DFT results

crystal	space group	case	functional	remark	volume [Å3/atom]	measured
Br1 F5	Cmc2₁, #36	-	HSE06+D3(BJ)	-	16.0	-
Hg1 Pb1 S2	P4̄m2, #115	under 2 GPa pressure	rVV10	-	30.4	-
F1 Li3 O4 Se1	P4̄3m, #215	-	SevenNet-0 (machine-learned potential)	-	11.5	-
Ge3 Pt4 Si1 Ti4	Amm2, #38	-	GGA-PBEsol	-	17.1	-
N4 O2 Ti3 Zr1	Amm2, #38	-	r²SCAN+D3(BJ)-ATM	-	14.9	-
Ca6 S8 Zr1	Fm3̄m, #225	-	r²SCAN	-	24.1	-
O3 Pb1 Sn1	R3̄, #148	-	PET-OMAD-S (machine-learned potential)	doubtful: it relaxed to a cell whose proportions differ from the given one's by over 8%	16.4	O3 Pb1 Sn1 (Fd-3m): volume 15.39 Å³/atom (diffraction)
Pt1 S2 Se2 V1	P3m1, #156	-	rVV10	-	20.4	-
K2 S2 Sb1 Sc1 Te2	P2/m, #10	-	r²SCAN	-	29.9	-
Cr1 Fe4 Pd1	F4̄3m, #216	-	HSE	-	14.0	-
Co2 Hf1 Si2	I4/mmm, #139	-	PET-MAD-S 1.6 (machine-learned potential)	-	13.1	-
Ti2TaNb3	Cmmm	-	TM	-	17.5	-
TiRh2Sn	Fmmm	-	r²SCAN+SOC	-	15.5	-
Al1 Ir1 Ru1 Ta1	Pmmm, #47	-	HSEsol	-	14.4	-
Ge	R3̄m, #166	-	LAK	-	20.4	Ge (Fd-3m): volume 22.63 Å³/atom (diffraction)
Mg4YSc3Ir2	Amm2	-	vdW-DF-cx	-	21.2	-
Cr1 N1 Y2	R3̄m, #166	-	r²SCAN	-	20.4	-
Au4 Sc1 Y3	P4/mmm, #123	-	GGA-PBEsol	-	21.5	-
La1 Pt1 Sn3	I4mm, #107	-	GGA-PBEsol	-	25.2	-
Ag3 Bi6 Ni2 Pt1	R3̄, #148	-0.5% equibiaxial strain in (0001)	GGA-PBEsol	-	22.5	-
Ba1 I1 S1	C2/m, #12	-	r²SCAN+SOC	-	37.2	-
Cd2 Mg1 S5 Zn2	Imm2, #44	-	r²SCAN	-	22.4	-
Br4 Nb1 O1 Tl1	C2, #5	-	rVV10	-	27.5	-
Ga1 In1 N2	I4̄2d, #122	-	GGA-PBEsol	-	13.3	-